Simulation summary

We ran PBE on B2 YZn in Pm-3m and found that its ρ_calc is 5.617 g/cm3, its average nearest-neighbor distance ⟨d_NN⟩ is 3.094 angstrom, its a is 3.573 angstrom and its mean bond length between the Zn site and its 8 nearest neighbours is 3.094 angstrom. In experiments on YZn (Pm-3m), a = 3.578 Å (diffraction).
When TiCr₄C₅ in R-3m, #166 is calculated with rev-vdW-DF2, the computed bandgap is 0.0 eV.
When ZrWS₂ in Pmm2, #25 (-1% uniaxial strain along [010]) is calculated with GFN1-xTB (tight binding) (remark: doubtful: it relaxed to a cell whose proportions differ from the given one's by over 8%), the computed bandgap is 0.0 eV.
When Y₃ScIn₄Al₄N₁₂ in P3m1, #156 is calculated with PBEsol, the lowest Γ-point phonon frequency excluding acoustic modes (imaginary reported as negative) is 107.5 cm^-1.
When Cu6AlGa in Pmm2 (on the lattice of Cu6AlSn) is calculated with PBEsol, the average nearest-neighbor distance ⟨d_NN⟩ is 2.610 angstrom and the mean bond length between the Ga site and its 12 nearest neighbours is 2.638 angstrom.
We ran r2SCAN on B2 NiAl in Pm-3m, #221 (+1% biaxial strain in the (001) plane) and found that its density of states within about 0.2 eV of the Fermi energy is 0.405 states/eV per atom, its ⟨v_F⟩ is 7.499 10⁵ m/s, its E(ε) − E(0) is 0.850 meV per atom and its mean in-plane stress σ_∥ (positive = tensile) is 1.479 GPa.
When CuAl₂ in Fm-3m, #225 (on the lattice of PtAl2) is calculated with WC+SOC, the density of states within about 0.2 eV of the Fermi energy is 0.302 states/eV per atom and the ⟨v_F⟩ is 11.05 10⁵ m/s.
We ran LAK on BeAu₂ in I4/mmm, #139 (remark: doubtful: it relaxed to a cell whose proportions differ from the given one's by over 8%) and found that its atomic volume is 15 Å³/atom.
We ran PBE on cubic SrTiO₃ in Pm-3m, #221 and found that its lowest Γ-point phonon frequency excluding acoustic modes (imaginary reported as negative) is -119.4 cm^-1.
When Ca₂AuN in Fm-3m, #225 is calculated with MACE-MPA-0 (machine-learned potential) (remark: without LO-TO splitting), the top zone-centre optical mode is 214 cm^-1.
We ran PBEsol on Ti₂TaMo₃ in Cmmm, #65 (-1% biaxial strain in the (001) plane) and found that its density of states within about 0.2 eV of the Fermi energy is 1.123 states/eV per atom, its E(ε) − E(0) is 3.129 meV per atom and its mean in-plane stress σ_∥ (positive = tensile) is -2.911 GPa.
We ran vdW-DF-cx on Lu₄PtAuAg₂ in R-3m, #166 and found that its density of states within about 0.2 eV of the Fermi energy is 0.533 states/eV per atom.
We ran PBEsol on Ruddlesden–Popper Sr₄Ti₃O₁₀ (-0.8% uniaxial strain along [100]) and found that its atomic volume is 12 Å³/atom.
We ran r2SCAN on WRuCuAl in Pmmm (at 5 GPa) and found that its a is 2.953 angstrom, its cell parameter along the b axis is 4.287 angstrom, its unit-cell edge length c is 4.317 angstrom, its ρ_calc is 11.41 g/cm3, its average nearest-neighbor distance ⟨d_NN⟩ is 2.603 angstrom and its shortest Al nearest-neighbour distance is 2.603 angstrom.
We ran SCAN on Ba2CoMoO6 in Fm-3m and found that its density of states within about 0.2 eV of the Fermi energy is 0.443 states/eV per atom, its spin polarization ratio near the Fermi energy is -100 % and its maximum site-projected spin moment is 2.656 μB. Experiment gives it an ordered moment of 2 μB (for Co, 4 K, neutron diffraction).
When Cd₂SSe in R3m, #160 is calculated with r2SCAN, the lowest Γ-point phonon frequency excluding acoustic modes (imaginary reported as negative) is 37.58 cm^-1.
We ran PBE0@PBE on In₄Se₃S in P3m1, #156 (+2% biaxial strain in the (0001) plane, other dimensions held) and found that its computed bandgap is 1.3 eV.
When Cr₂FeRuN in P4/mmm, #123 is calculated with PBEsol, the atomic volume is 10 Å³/atom.
We ran LDA on SnSiO4 in Cmmm and found that its computed lowest direct band-gap energy E_dir is 2.044 eV.
We ran PBE on Ti2VMoN4 in Cm (+3.6% biaxial strain in the (010) plane) and found that its a is 10.34 angstrom, its cell parameter along the b axis is 2.900 angstrom, its unit-cell edge length c is 5.473 angstrom, its ρ_calc is 6.162 g/cm3, its average nearest-neighbor distance ⟨d_NN⟩ is 2.047 angstrom and its shortest V nearest-neighbour distance is 2.016 angstrom.
When Zn₂SSe in Cm, #8 (+1% biaxial strain in the (100) plane) is calculated with HSE06@PBE, the computed lowest direct band-gap energy E_dir is 2.715 eV.
When AlTiGeN in P-6m2, #187 is calculated with r2SCAN (remark: doubtful: it includes the strain energy of another functional's geometry), the heat of formation is -0.4 eV atom⁻¹.
We ran LDA on Pb2Si3C3Sn2 in R3m (remark: doubtful: it includes the strain energy of another functional's geometry) and found that its heat of formation is 0.7 eV atom⁻¹.
We ran PBE on a sheet of MoSSe (+1.5% uniaxial strain in its plane, at right angles to a shortest lattice vector, other dimensions held) (remark: doubtful) and found that its electron affinity (EA) is 4.5 eV.